Calculated properties

intermetallic Sc2Zr2Al3 (P6/mmm) (constrained to the Sc2Ta2Al3 lattice) was studied in DFT (PBE), where its N(E) within ~0.2 eV of E_F equals 0.738 states/eV per atom.

Within DFT (PBE), ordered NiGa0.5Al0.5 (P4/mmm) (+2% biaxial (110) strain at constant perpendicular cell length) is found to have a N(E) within ~0.2 eV of E_F of 0.445 states/eV per atom, a ⟨v_F⟩ of 6.693 10⁵ m/s, a total energy per atom referenced to zero strain of 9.671 meV atom⁻¹ and an avg. in-plane stress (+ = tension) of 5.975 GPa.

C2Ge2Si3Zr (P3m1) was studied in r2SCAN+rVV10, where its N(E) within ~0.2 eV of E_F equals 0.255 states/eV per atom.

Within DFT-LDA, C3Pb2Si3Sn2 (R3m) (at p = 8 GPa) is found to have a N(E) within ~0.2 eV of E_F of 0.275 states/eV per atom.

the molybdenum iron nitride Mo3FeN4 (P2/m) was studied in DFT (PBEsol), where its N(E) within ~0.2 eV of E_F equals 0.604 states/eV per atom, its spin polarisation near the Fermi level equals 2.78 % and its maximum atom-resolved spin moment equals 2.544 μB.

Measurements on Co (P63/mmc) find an ordered moment of 1.71 μB (powder, for Co). Within r2SCAN meta-GGA, hcp Co (P63/mmc) is found to have a N(E) within ~0.2 eV of E_F of 0.776 states/eV per atom, a spin polarisation near the Fermi level of -68.87 % and a maximum atom-resolved spin moment of 1.958 μB.

CCrNTi (P4/mmm) (-2% strain applied along the [100] axis) was studied in r2SCAN meta-GGA (remark: not the ground state), where its N(E) within ~0.2 eV of E_F equals 0.227 states/eV per atom, its ⟨v_F⟩ equals 3.755 10⁵ m/s, its spin polarisation near the Fermi level equals 50.95 % and its maximum atom-resolved spin moment equals 2.265 μB.

IrCoAl4 (Cmmm) (+1.5% uniaxial strain along [100], other dimensions held) was studied in AM05, where its N(E) within ~0.2 eV of E_F equals 0.428 states/eV per atom.

TaMoN2 (P4/mmm) was studied in DFT (PBE) (remark: doubtful), where its N(E) within ~0.2 eV of E_F equals 0.569 states/eV per atom and its ⟨v_F⟩ equals 5.926 10⁵ m/s.

Ge3Ni3PtSi (Pm) ((001) biaxial strain, ε = -2.4%) was studied in DFT (PBE), where its N(E) within ~0.2 eV of E_F equals 0.347 states/eV per atom.

Within r2SCAN meta-GGA, GeNi3PtSi3 (Pm) (under uniaxial strain of +2% in the [100] direction, other dimensions fixed) is found to have a N(E) within ~0.2 eV of E_F of 0.282 states/eV per atom, a total energy per atom referenced to zero strain of 4.400 meV atom⁻¹ and an applied uniaxial stress (σ > 0 for tension) of 5.363 GPa.

Within DFT (PBE), CHfN4Zr4 (R-3m) is found to have a N(E) within ~0.2 eV of E_F of 0.298 states/eV per atom.

the yttrium palladium silicide YPd2Si2 (I4/mmm) was studied in BLYP, where its N(E) within ~0.2 eV of E_F equals 0.458 states/eV per atom.

Within SCAN, TaNbAsP (Imm2) (-3.6% biaxial strain in the (010) plane, other dimensions held) is found to have a N(E) within ~0.2 eV of E_F of 0.141 states/eV per atom, a total energy per atom referenced to zero strain of 61.24 meV atom⁻¹ and an avg. in-plane stress (+ = tension) of -17.84 GPa.

the tantalum tin platinum sulfide TaSnPtS6 (P3m1) (-2% strain applied along the [1-100] axis) was studied in rev-vdW-DF2, where its N(E) within ~0.2 eV of E_F equals 0.225 states/eV per atom, its total energy per atom referenced to zero strain equals 3.490 meV atom⁻¹ and its applied uniaxial stress (σ > 0 for tension) equals -2.705 GPa.

Nb4WSi5 (R-3m) (on the lattice of Hf4WSi5) was studied in r2SCAN meta-GGA, where its N(E) within ~0.2 eV of E_F equals 0.658 states/eV per atom.

Measurements on Ta (Im-3m) find a plasma energy of 7.2 eV (295 K, Drude fit). Ta (Im-3m) was studied in r2SCAN meta-GGA, where its N(E) within ~0.2 eV of E_F equals 1.254 states/eV per atom, its ⟨v_F⟩ equals 6.173 10⁵ m/s, its orientationally averaged unscreened plasma frequency equals 8.848 eV and its ⟨ρλ⟩ (orientational average) equals 4.331 10⁻¹⁶ Ω m².

ordered Zr0.75Ti0.25N (R-3m) ((0001) biaxial strain, ε = -1%) was studied in DFT (PBEsol), where its N(E) within ~0.2 eV of E_F equals 0.323 states/eV per atom, its total energy per atom referenced to zero strain equals 3.242 meV atom⁻¹ and its avg. in-plane stress (+ = tension) equals -4.798 GPa.

intermetallic FePtNi6 (P4/mmm) was studied in DFT (PBE), where its N(E) within ~0.2 eV of E_F equals 1.250 states/eV per atom, its spin polarisation near the Fermi level equals -66.32 % and its maximum atom-resolved spin moment equals 2.872 μB.

CSiTaW (R3m) (constrained to the TaNbCSi lattice) was studied in DFT-LDA, where its N(E) within ~0.2 eV of E_F equals 0.715 states/eV per atom and its ⟨v_F⟩ equals 4.192 10⁵ m/s.

Within r2SCAN+rVV10, Zr2S3Te (P3m1) (on the lattice of Mo2S3Te) is found to have a N(E) within ~0.2 eV of E_F of 0.790 states/eV per atom.

Within DFT (PBE), C15 CaPd2 (Fd-3m) is found to have a N(E) within ~0.2 eV of E_F of 0.534 states/eV per atom.

intermetallic Al3Sn (P63/mmc) (constrained to the Ti3Sn lattice) was studied in rSCAN, where its N(E) within ~0.2 eV of E_F equals 0.419 states/eV per atom.

Within DFT (PBEsol), breithauptite (NiSb) (P63/mmc) (+2% biaxial (0001) strain at constant perpendicular cell length) is found to have a N(E) within ~0.2 eV of E_F of 0.569 states/eV per atom, a ⟨v_F⟩ of 5.705 10⁵ m/s, a total energy per atom referenced to zero strain of 11.39 meV atom⁻¹ and an avg. in-plane stress (+ = tension) of 5.260 GPa.

Within r2SCAN meta-GGA, intermetallic NiCuIn (P63/mmc) is found to have a N(E) within ~0.2 eV of E_F of 0.460 states/eV per atom.

Within DFT (PBE), the zirconium ruthenium palladium silicide ZrRuPdSi2 (I-4m2) is found to have a N(E) within ~0.2 eV of E_F of 0.439 states/eV per atom, an orientationally averaged unscreened plasma frequency of 4.711 eV, an in-plane Drude plasma frequency of 4.055 eV, a c-axis unscreened plasma energy of 5.806 eV, a ⟨ρλ⟩ (orientational average) of 12.80 10⁻¹⁶ Ω m² and a product of resistivity and electron mean free path in the ab plane of 16.33 10⁻¹⁶ Ω m².

Within revPBE, the cobalt nickel silicide CoNi2Si6 (P-3m1) is found to have a N(E) within ~0.2 eV of E_F of 0.209 states/eV per atom.

Within DFT (PBE), ordered W0.5Mo0.5 (R-3m) (at p = 9 GPa) (remark: doubtful: the k-mesh, or the interpolation on it, may be too coarse) is found to have a N(E) within ~0.2 eV of E_F of 0.779 states/eV per atom and a ⟨v_F⟩ of 6.674 10⁵ m/s.

BeGeCTe (I212121) (-1.6% uniaxial strain along [100]) was studied in r2SCAN meta-GGA (remark: doubtful), where its N(E) within ~0.2 eV of E_F equals 0.093 states/eV per atom.

Within DFT-LDA, NiAs-type MoN (P63/mmc) (-0.5% biaxial strain in the (0001) plane) is found to have a N(E) within ~0.2 eV of E_F of 0.457 states/eV per atom and a ⟨v_F⟩ of 7.085 10⁵ m/s.

Within rSCAN, the palladium selenide Pd4Se (P-421c) (under uniaxial strain of +1.5% in the [001] direction, other dimensions fixed) is found to have a N(E) within ~0.2 eV of E_F of 0.471 states/eV per atom.

Within r2SCAN meta-GGA, intermetallic NbW2Mo3 (Cmm2) is found to have a N(E) within ~0.2 eV of E_F of 0.456 states/eV per atom.